Computed values

PET-OMat-S+D3(BJ) (machine-learned potential) predicts that GaInSeTe (P-6m2, hexagonal) has a V/N of 29.7 Å³ per atom.
optB88-vdW predicts that Ge3Mo2Nb2Si5 (Amm2, orthorhombic) has an enthalpy of formation of -0.15 eV/atom.
DFT-PBEsol gives Cd3Mg3Sb4 (P-42m, tetragonal) (at 6 GPa) a V/N of 26.1 Å³ per atom.
MACE-MPA-0 (machine-learned potential) gives Pd3Ag3Sn2 (Pmm2) an enthalpy of formation of -0.25 eV/atom.
DFT-PBE gives Ge3Pb (P-6m2, hexagonal) an enthalpy of formation of 0.17 eV/atom.
In experiments on Cu3Se2 (P-421m), the formation enthalpy is -98.9 kJ/mol (powder, 298.15 K, calorimetry). SCAN gives Cu3Se2 (P4mm, tetragonal) (remark: doubtful: it includes the strain energy of another functional's geometry) an enthalpy of formation of -0.11 eV/atom.
DFT-PBE gives EuSrSeTe (R3m) (-1.5% uniaxial strain along [0001]) a magnetic moment of 1.75 Bohr magnetons per atom.
In the lab, Se (P3121) at ambient pressure shows a band gap of 1.8 eV (0 K). DFT (LDA) predicts that Se (Pbam) (at 1 GPa) has a theoretical E_g of 0.00 eV.
DFT-r2SCAN gives CdMg2O6Zn3 (Pmmm, orthorhombic) a theoretical minimum vertical band gap of 1.941 eV.
DFT-PBEsol predicts that Cs3CuS (P63/mmc) has an enthalpy of formation of -0.27 eV/atom.
vdW-DF2 predicts that MoSe2Te2W (P3m1, trigonal) has a theoretical minimum vertical band gap of 1.105 eV.
AM05 predicts that O4TiW (Cmmm, orthorhombic) (on the lattice of NbWO4) (remark: doubtful) has a DOS near E_F (about ±0.2 eV) of 0.636 states/eV per atom.
DFT-PBEsol predicts that AlBi2Cu12Zn (P-6m2, hexagonal) has a V/N of 13.7 Å³ per atom.
PBE+U predicts that Ba5Nb2O15V2 (P-3m1, trigonal) has a V/N of 14.2 Å³ per atom.
rSCAN predicts that a 2D sheet of CrGeTe3 has an E_vac − E_VBM of 5.13 eV.
DFT-r2SCAN gives C3Ge3Pb2 (P3m1, trigonal) (remark: doubtful: it includes the strain energy of another functional's geometry) an enthalpy of formation of 0.42 eV/atom.
Measurements on unstrained Cd3O4Zn (alloy, Fm-3m) find an optical gap of 2.8 eV. DFT-PBEsol predicts that Cd3O4Zn (P-43m, cubic) (+1% biaxial strain in the (001) plane) has a theoretical E_g of 0.00 eV.
DFT-PBE gives CdMgTe2 (R3m, rhombohedral) an enthalpy of formation of -0.67 eV/atom.
DFT-PBE gives AsRhV (Pnma, orthorhombic) a magnetic moment of 0.00 Bohr magnetons per atom.
PET-OMAD-S (machine-learned potential) predicts that Al2AsSb (Cm, monoclinic) (Cm order with 44% unlike pairs) has a V/N of 25.9 Å³ per atom.
DFT-r2SCAN predicts that Al5P3As2 (I-4m2) has an enthalpy of formation of -0.70 eV/atom.
r2SCAN+rVV10 predicts that NiRuSi2 (Pmn21, orthorhombic) has a V/N of 12.7 Å³ per atom.
GFN1-xTB (tight binding) gives GeSi7 (P-4m2, tetragonal) (-2% biaxial strain in the (001) plane) (remark: without LO-TO splitting) a highest optical phonon frequency at Γ of 454 cm^-1.
PET-OMat-S (machine-learned potential) predicts that CoPt2Ni9 (Cmmm) (remark: without LO-TO splitting) has a highest optical phonon frequency at Γ of 265 cm^-1.
DFT-PBEsol gives AlInN2 (P-4m2, tetragonal) an arithmetic mean of the Voigt and Reuss shear moduli of 78.81 GPa, a Young's modulus (Voigt–Reuss–Hill average) of 204.2 GPa, a single-crystal elastic constant C11 of 303.8 GPa, a single-crystal elastic constant C12 of 60.95 GPa and a single-crystal elastic constant C13 of 136.4 GPa.
MACE-MPA-0 (machine-learned potential) predicts that a 2D sheet of Ga3SSeTe has an enthalpy of formation of -0.54 eV/atom.
DFT-r2SCAN predicts that AgCuZn2 (P4/mmm, tetragonal) has a DOS near E_F (about ±0.2 eV) of 0.244 states/eV per atom and an average band velocity magnitude at E_F of 12.50 10⁵ m/s.
DFT-PBEsol gives Nb6W (Fmmm, orthorhombic) a DOS near E_F (about ±0.2 eV) of 1.187 states/eV per atom.
DFT-PBE gives TiCrSe2 (P-3m1) (on the lattice of TiCrS2) an average band velocity magnitude at E_F of 3.196 10⁵ m/s, a degree of spin polarisation around E_F of -12.98 % and a largest atomic spin magnetic moment of 2.588 μB.
PBE+U predicts that CoMn2O4Rb2 (C2/c, monoclinic) has a largest atomic spin magnetic moment of 4.500 μB.
r2SCAN+rVV10 predicts that O3PbZr (I4/m, tetragonal) (on the lattice of PbTiO3) has a theoretical E_g of 2.17 eV.
DFT-PBE gives CuPt-ordered As2GaIn (R3m, rhombohedral) (-1% biaxial strain in the (0001) plane) a lowest optical-branch frequency at the BZ center (negative for an imaginary mode) of 47.81 cm^-1.